Simulation summary

Q: What does DFT-PBEsol give for RuPt3 (Imm2)?
A: The mean distance from Pt to its 12 nearest neighbours is 2.749 Å.

Task: estimate the DFT (LDA) result for a nanosheet of ordered InSe0.5S0.5 (P3m1) (2-layer slab) (remark: doubtful).
Answer: electron affinity 4.9 eV

Task: estimate the r2SCAN+D3(BJ)-ATM result for ordered Na0.75Li0.25H (Pm-3m) (remark: doubtful: the cell and its end members may not have kept one structure).
Answer: energy of mixing from NaH and LiH in the Fm-3m structure 42.21 meV/atom

Q: What does DFT-PBE give for the (11-20) face of ordered AlP0.2As0.8 (R3m) (4.0 Å thick layer)?
A: The electron affinity is 3.7 eV.

Task: estimate the HSE06@PBE result for Mo2S3Se (P-3m1).
Answer: calculated widest gap near the Fermi level 1.052 eV and calculated gap between filled and empty levels 1.052 eV
In experiments on Mo2S3Se (alloy, P63/mmc), the optical gap is 1.79 eV (1 layer, photoluminescence).

Task: estimate the DFT-PBEsol result for a neutral Co-on-Si antisite (next to 4 Ni) in CoNi3Si8 (Pmmm) (24-atom cell).
Answer: mean outward shift of the defect site's first shell of neighbours 0.147 Å and largest shift of a host atom 0.235 Å

Q: What does DFT-PBE give for the (100) face of Sr2HfTiO6 (I4/m) (8.5 Å thick layer)?
A: The mean distance to the nearest neighbour is 2.057 Å, the distance between the film's outermost nuclei is 7.721 Å and the shortest distance between two atoms is 1.770 Å.

Task: estimate the PBE0@PBE result for the (010) face of Ba2LaSbO6 (C2/m) (9.1 Å thick layer).
Answer: electron affinity 2.4 eV

Task: estimate the DFT-PBE result for a nanosheet of TaNbO2S2 (Cm) (thickness 1 layer).
Answer: density of states within about 0.2 eV of the Fermi level 0.388 states/eV per atom

Task: estimate the DFT-PBEsol result for Sb replacing Ge (next to 2 Si and 2 Sn) in ordered Sn0.125Si0.375Ge0.5 (Amm2) (25% Sb doping, +2.4% biaxial strain in the (001) plane).
Answer: calculated gap between filled and empty levels 0.000 eV

Task: estimate the DFT-r2SCAN result for Ge substituting for Sb (site 2 of 6) in In2GaSb3 (Pm) (1 in 12) (remark: doubtful).
Answer: substitution energy 0.8 eV

Q: What does DFT-PBEsol give for Zr replacing Nb in tetragonal spinel LiZnNbO4 (1/4 substitution)?
A: The calculated widest gap near the Fermi level is 3.003 eV and the calculated gap between filled and empty levels is 0.000 eV.